At the DFT (r2SCAN) level, PdGa2Ir3O12 [Cmmm] shows a mass per unit volume of 8.93 g cm⁻³, an energy relative to the most stable decomposition products of -4 meV per atom, a cohesive energy (E_coh) of 4.77 eV per atom and an electronic density of states at the Fermi level N(EF) of 0.11 per eV per atom. According to DFT (PBEsol), intermetallic Zr2Co3Ga [P6_3/mmc] has a volume per atom of 14 Å3/atom. At the DFT (r2SCAN) level, SrLa3Cu2N4 (strontium lanthanum copper nitride) [Amm2] shows a net spin moment of 0.0 μB per atom. At the r2SCAN+rVV10 level, RbGaTe2 (rubidium gallium telluride) [I4/mcm] shows a net spin moment of 0.0 μB per atom. At the DFT (PBEsol) level, CsRh4Ge2As [P4/nmm] shows a shear modulus of 35 GPa and a modulus of elasticity in tension of 86 GPa. At the HSEsol level, Cd9Zn2InPTe11 [P3m1] shows a mass per unit volume of 5.80 g cm⁻³ and an energy relative to the most stable decomposition products of 32 meV per atom. At the DFT (r2SCAN) level, intermetallic Fe5Rh2Pd3 [C2/m] shows a maximum local magnetic moment of 3.34 μ_B, a net magnetization of 1.61 T, a spin polarization ratio at the Fermi energy (absolute value) of 57 % and an energy of the lowest non-ferromagnetic order relative to the ferromagnetic state of 51 meV per magnetic atom. According to r2SCAN+D4, the (001) surface of Hf3SbS [P4/nmm] has a work function Φ of 4.8 eV. According to the study of doping limits (r2SCAN, against HSE06's band edges), bismuth tetroxide (BiO2) [C2/c] has a depth of the n-type pinning level below the bottom of the conduction band of -0.23 eV and a p-type dopability limit above the valence band edge of 0.84 eV. At the r2SCAN+U level, Ba7Fe8PdAs16O44 [Pm] shows a maximum local magnetic moment of 3.73 μ_B, a net magnetization of 0.00 T and an energy of the lowest non-ferromagnetic order relative to the ferromagnetic state of -176 meV per magnetic atom. At the r2SCAN+D4 level, indium(I) selenide (In2Se) [P-3m1] shows a net spin moment of 0.0 μB per atom. At the DFT (r2SCAN) level, InHf3S6 (indium hafnium sulfide) [P-31m] shows a formation energy per atom of -1.6 eV per atom. At the r2SCAN+rVV10 level, BiTeS [C2/m] shows a mass per unit volume of 6.71 g cm⁻³, an energy relative to the most stable decomposition products of 53 meV per atom, a cohesive energy (E_coh) of 2.99 eV per atom and an electronic density of states at the Fermi level N(EF) of 0.05 per eV per atom. According to DFT (r2SCAN), the (-212) surface of Li7AlNb2O10 [P1] has a specific surface energy of 0.9 J/m2. At the G₀W₀@r2SCAN (with r2SCAN's spin-orbit coupling added) level, Ba2SnTe4 [P21/m] shows a calculated G0W0+SOC direct band gap of 1.63 eV and a calculated offset of the smallest direct gap above the band gap in G0W0 with SOC of 0.06 eV. According to DFT (r2SCAN), PdGeSb [P2_1/c] has a shear modulus of 46 GPa and a modulus of elasticity in tension of 121 GPa. According to DFT (r2SCAN), the (011) face of Ti4Os5Ge (titanium osmium germanide) [P2_1/m] has a specific surface energy of 3.1 J/m2. At the hybrid DFT (HSE06) level, monoclinic gallium(III) oxide shows a calculated electronic band gap of 4.2 eV. Measurements on it find a band gap of 4.8 eV (β, 298 K). At the r2SCAN+rVV10 level, Cu4Ga3AlTe8 (copper gallium aluminum telluride) [P-4] shows a calculated electronic band gap of 0.9 eV. In experiments on CuAl0.25Ga0.75Te2 (alloy, I-42d), the band gap is 1.34 eV (nanostructure). At the hybrid DFT (HSE06) level, Sr9Ti4O17 [I4/mmm] shows a calculated electronic band gap of 3.5 eV. At the r2SCAN+rVV10 level, Li2RhAs (lithium rhodium arsenide) [F-43m] shows an incompressibility of 104 GPa. According to DFT (r2SCAN), intermetallic Lu2RuAl3(11-20) [P6_3/mmc] has a work function Φ of 3.8 eV. According to DFT (r2SCAN), NbVO5 (niobium vanadium oxide) [P2_12_12_1] (no spin) has a formation energy per atom of -2.7 eV per atom. At the DFT (r2SCAN) level, Ni4GaGe (nickel gallium germanide) [Pmn2_1] shows a formation energy per atom of -0.3 eV per atom. According to r2SCAN+rVV10, LaTeCl [Pnma] has an incompressibility of 62 GPa. At the DFT (r2SCAN) level, CuInSi4P4(100) [P1] (remark: may be polar) shows a specific surface energy of 1.1 J/m2. At the DFT (r2SCAN) level, AgCu4Pt3O8 [P2/m] shows a net spin moment of 0.1 μB per atom. At the DFT (r2SCAN) level, the (211) surface of RuGe [Pm-3m] shows a work function Φ of 4.7 eV. At the DFT (r2SCAN) level, CsPtGa4Ge2 [P4/mmm] shows a mass per unit volume of 6.67 g cm⁻³, an energy relative to the most stable decomposition products of 31 meV per atom, a cohesive energy (E_coh) of 3.50 eV per atom and an electronic density of states at the Fermi level N(EF) of 0.30 per eV per atom. At the DFT (r2SCAN) level, a neutral gallium-site vacancy (V_Ga) in La3Bi2Ga3O12 (lanthanum bismuth gallium oxide) [Ia-3d] shows a vacancy-induced change in total magnetic moment of 0.41 μ_B. According to DFT (r2SCAN), Cs8BaTi2O9 (cesium barium titanium oxide) [P-1] has a mass per unit volume of 4.72 g cm⁻³, an energy relative to the most stable decomposition products of 46 meV per atom and a cohesive energy (E_coh) of 4.35 eV per atom. At the the study of adsorption in HSE06+D4 (starting from r2SCAN's structures) level, the (110) surface of Ag2TaNbO6 [C2/m] (slab: large) shows an energy of adsorption of CO from the D4-corrected HSE06 hybrid functional of -0.43 eV.